First-principles data

Task: estimate the PBE result for AlCoTeSe (P3m1).
Answer: DOS near EF (about ±0.2 eV) 0.634 states/eV per atom and average Fermi velocity 4.447 10⁵ m/s

Q: What does GW (G₀W₀@PBE) give for W2SSe3 (P3m1)?
A: The calculated minimum direct energy gap is 1.752 eV.

Q: What does PBE0 give for Al3As2Sb (P3m1)?
A: The calculated bandgap is 2.1 eV.

Task: estimate the MACE-MPA-0 (machine-learned potential) result for BaCaCu2Se4 (P4/mmm).
Answer: mean atomic volume 26 Å^3/atom

Task: estimate the r²SCAN result for BaHgPb (C2/m) (+4.5% equibiaxial strain in (001)) (remark: doubtful).
Answer: DOS near EF (about ±0.2 eV) 0.230 states/eV per atom

Q: What does PBEsol give for WTiO4 (Cmmm) (+3% [010] uniaxial strain)?
A: The mean atomic volume is 11 Å^3/atom.

Task: estimate the PW91 result for zinc metasilicate (C2/m).
Answer: me* 0.31 m_e

Task: estimate the PBE result for FeGeSi (Ima2) (sheared by +3.6% between the [001] and [100] axes).
Answer: DOS near EF (about ±0.2 eV) 0.440 states/eV per atom, spin polarization P close to the Fermi level -25.91 %, largest local magnetic moment (spin contribution) 1.132 μ_B, energy difference ΔE with respect to the unstrained lattice 3.733 meV atom⁻¹ and shear stress 2.516 GPa

Task: estimate the MEAM (force field) result for PdNi3 (Cmmm) (-3.6% equibiaxial strain in (100)).
Answer: mean atomic volume 12 Å^3/atom

Task: estimate the PBE result for a sheet of Sb2Se2Te (+1.5% biaxial strain in its plane).
Answer: calculated bandgap 0.7 eV

Q: What does PBE give for FePt2Ni9 (P4/mmm) (-2% [001] uniaxial strain)?
A: The lattice parameter along the a axis is 3.650 Å, the c is 10.62 Å, the mass per unit volume is 11.44 g/cm^3, the avg. NN distance rNN is 2.518 Å, the shortest Ni–neighbor distance in the first coordination shell is 2.475 Å and the distance from nickel to the furthest atom in its first coordination sphere is 2.594 Å.

Q: What does PET-MAD-S 1.6 (machine-learned potential) give for NbV2Si6 (C2/m)?
A: The lowest ω_opt(Γ) (< 0 if imaginary) is 173.1 cm⁻¹.

Task: estimate the PBE result for HfNiSi2 (P4/mmm).
Answer: calculated bandgap 0.0 eV

Task: estimate the LDA result for KLaTi2O6 (P4/mmm) (biaxially strained by +3% in the (100) plane, cell otherwise fixed).
Answer: avg. NN distance rNN 2.115 Å, shortest K–neighbor distance in the first coordination shell 2.765 Å and distance from potassium to the furthest atom in its first coordination sphere 2.938 Å

Q: What does PBE give for NbIrGe (Pnma) (+1.5% equibiaxial strain in (001))?
A: The calculated bandgap is 0.0 eV.

Q: What does PBEsol give for Cs2Ge2Cl3Br3 (Cm) (under 2 GPa)?
A: The calculated bandgap is 0.2 eV.

Task: estimate the LDA result for Na3V6N11 (P4bm) (under 4 GPa).
Answer: directionally averaged hole effective mass (harmonic mean) 1.515 m_e

Q: What does PBEsol give for HfCoSi (F-43m)?
A: The lattice parameter along the a axis is 5.718 Å, the mass per unit volume is 9.432 g/cm^3 and the avg. NN distance rNN is 2.476 Å.

Task: estimate the LDA result for GaTe (P63/mmc) (on the lattice of GaSe).
Answer: lowest ω_opt(Γ) (< 0 if imaginary) 32.74 cm⁻¹

Q: What does PBE+D3(BJ) give for Mo4S7Se (Pm) (+1.5% [010] uniaxial strain)?
A: The calculated bandgap is 0.7 eV.

Task: estimate the PBEsol result for GeTi3O8 (R3m) (+3.6% biaxial strain in the (0001) plane).
Answer: lattice parameter along the a axis 6.037 Å, c 27.42 Å, mass per unit volume 1.981 g/cm^3, avg. NN distance rNN 1.786 Å, shortest Ti–neighbor distance in the first coordination shell 1.783 Å and distance from titanium to the furthest atom in its first coordination sphere 1.840 Å

Q: What does MACE-MPA-0 (machine-learned potential) give for Pb3HfZr2O9 (Cmmm) (remark: without LO-TO splitting)?
A: The highest Γ-point phonon frequency is 777 cm⁻¹.

Q: What does PBEsol give for Bi3Sb (Pm) (remark: doubtful)?
A: The Hill-averaged shear modulus GH is 14.14 GPa, the Hill-averaged Young's modulus is 37.80 GPa, the νH is 0.337, the polycrystalline longitudinal elastic wave velocity vl is 2.488 km s⁻¹, the vt (polycrystal) is 1.234 km s⁻¹ and the Debye temperature (elastic) is 128.0 K.

Task: estimate the PBE result for Sr8Rh2Co3 (P4mm).
Answer: mean atomic volume 31 Å^3/atom

Task: estimate the PBEsol result for VWO5 (Pmc2_1).
Answer: mass per unit volume 4.796 g/cm^3, avg. NN distance rNN 1.778 Å, lattice parameter along the a axis 3.443 Å, b 5.454 Å, c 11.61 Å and mean V-site bond distance (CN = 5) 1.836 Å

Q: What does rev-vdW-DF2 give for SbB2N3 (P6_3/mcm)?
A: The bulk elastic modulus is 148 GPa.

Task: estimate the MACE-MPA-0 (machine-learned potential) result for Co4Ag5Sn3 (P3m1).
Answer: c44 14.81 GPa

Task: estimate the PBE result for Ga3AlO6 (Cm) (-0.75% uniaxial strain along [001]).
Answer: calculated minimum direct energy gap 2.475 eV
Measurements on Al0.5Ga1.5O3 (alloy, monoclinic beta, C2/m) find a band gap of 5.15 eV (film, XPS energy loss onset).

Task: estimate the LDA result for LaFe2AsN (Cmcm) (+2% equibiaxial strain in (100)).
Answer: DOS near EF (about ±0.2 eV) 0.609 states/eV per atom

Task: estimate the r²SCAN result for Cd2PCl (P3m1).
Answer: ΔEf -0.5 eV per atom

Q: What does PBEsol give for HfTi7Si8 (Pm)?
A: The DOS near EF (about ±0.4 eV) is 0.398 states/eV per atom.

Task: estimate the LDA result for HfZr3N4 (P-6m2) (remark: doubtful: it includes the strain energy of another functional's geometry).
Answer: energy relative to the P-3m1 ordering with 25% unlike pairs 0.075 meV atom⁻¹